Computed values

Compound; Symmetry; Case; experiment; Theory; Remark; Result
Zn3S2Se; R3m; biaxial ε∥ = +4.5%, (0001) plane; -; PBEsol+U; -; volume 21.0 Å³/atom
In3AlP3As; Amm2; -; -; r²SCAN; -; theoretical smallest direct gap 1.362 eV
HfZrSe3Te; P3m1; -; -; vdW-DF3-opt2; -; volume 26.1 Å³/atom
OsTlCl6; R-3m; -; -; HSE06; -; net moment 0.00 μB/atom
BaAu2SnO2Se2; C2; -; -; PBEsol; -; "transverse speed of sound in a polycrystal 0.887 km/s; elastic Debye temperature 101.1 K"
InGa3As2Sb2; Pm; -; -; LDA; -; energy of formation -0.16 eV/atom
Ti2Pt2Ni2InAl; P-4m2; +1% uniaxial strain along [001], other dimensions held; -; rev-vdW-DF2; -; density of states within about 0.2 eV of the Fermi level 0.823 states/eV per atom
Ta6Ge2P; P-62m; -; -; PBEsol; without LO-TO splitting; top optical phonon 458 cm-1
V2MoO8; Cm; -; -; LDA; doubtful: it includes the strain energy of another functional's geometry; energy of formation -2.44 eV/atom
La2Se3; R-3c; -; La2Se3 (I-43d): band gap 2.3 eV; B3PW91; -; theoretical smallest direct gap 3.652 eV
ordered Ba0.25Sr0.75C2; C2; -; -; PBEsol; -; "transverse speed of sound in a polycrystal 1.826 km/s; elastic Debye temperature 227.5 K"
Ga3BP4; P-4m2; -; -; DSH; -; theoretical band gap 1.49 eV
WRuCoCu; Pmmm; -; -; PBEsol; -; "density of states within about 0.2 eV of the Fermi level 0.495 states/eV per atom; mean Fermi velocity 3.247 10⁵ m/s; shear modulus (Hill average) 120.3 GPa; Young's modulus (Hill average) 316.2 GPa; Poisson's ratio (Hill average) 0.314; longitudinal speed of sound in a polycrystal 5.734 km/s"
Ti3TaNb2W3Al3; Imm2; -; -; HSEsol+SOC; -; volume 16.0 Å³/atom
SrCaCdAsSb; Cmc21; -; -; MS1; -; mean electron mass 0.13 m_e
hexagonal MnCoGe; -; ε = +3% along [11-20], all other strain components zero; -; SevenNet-0 (machine-learned potential); without LO-TO splitting; top optical phonon 239 cm-1
BN; F-43m; +3.6% uniaxial strain along [001]; BN (hexagonal (h-BN), P63/mmc): smallest direct gap 6.45 eV (film, doped, 300 K, photocurrent excitation spectroscopy); PBEsol; -; theoretical smallest direct gap 8.460 eV
CsCoO2; P4/nmm; -; -; PBEsol; "not the ground state; doubtful: it relaxed to a cell whose proportions differ from the given one's by over 8%"; volume 16.9 Å³/atom
Mn3Ge; I4/mmm; biaxial ε∥ = -1%, (100) plane; unstrained Mn3Ge (D0_22, I4/mmm): ordered moment 1.7 μB (for Mn, 298 K, composition Mn3.4Ge, site II, alternative solution); EV93; not the ground state; "density of states within about 0.2 eV of the Fermi level 0.546 states/eV per atom; mean Fermi velocity 3.041 10⁵ m/s; spin polarisation near the Fermi level -29.48 %; largest spin moment on one atom 1.960 μB"
SrAlGaB2O7; R3; -; -; PBEsol; -; "mean electronic relative permittivity 2.591; long-wavelength refractive index (mean over directions) 1.610; birefringence (extraordinary less ordinary index) -0.067"
Sr2AuAs; R-3m; -; -; PBEsol; -; volume 30.7 Å³/atom
CaCuNiGa2; I-4m2; -; -; HSEsol; -; density of states within about 0.2 eV of the Fermi level 0.373 states/eV per atom
V3NbN4; Pmm2; -; -; AM05; doubtful: it includes the strain energy of another functional's geometry; energy of formation -1.20 eV/atom
CsH2I; Pmmn; -; -; rVV10; without LO-TO splitting; top optical phonon 4210 cm-1
YLaCu; Cmcm; -; -; HSE06; without LO-TO splitting; top optical phonon 134 cm-1
HfGe; Cmcm; -; -; r2SCAN+SOC; doubtful; mean Fermi velocity 4.115 10⁵ m/s
Nb4W; P-1; -; -; PBEsol; -; "density of states within about 0.4 eV of the Fermi level 1.131 states/eV per atom; highest zone-centre vibration of the computed cell 227.3 cm⁻¹"
Cd2HgMnS4; R3m; -; -; PBEsol; not the ground state; net moment 0.62 μB/atom
AgMnAlTe3; Cm; -; -; r²SCAN; "not the ground state; doubtful"; hole mass (harmonic mean over directions) 0.290 m_e
RbGaAsH; P3m1; -; -; optPBE-vdW; -; lowest optical phonon at the zone centre (negative if imaginary) 74.84 cm⁻¹
Ca2Pd2CoNiP4; C222; -; -; HISS; -; net moment 0.19 μB/atom
In2AuAg; Fm-3m; using the Mg2AuAg cell parameters; -; LDA; -; density of states within about 0.2 eV of the Fermi level 0.409 states/eV per atom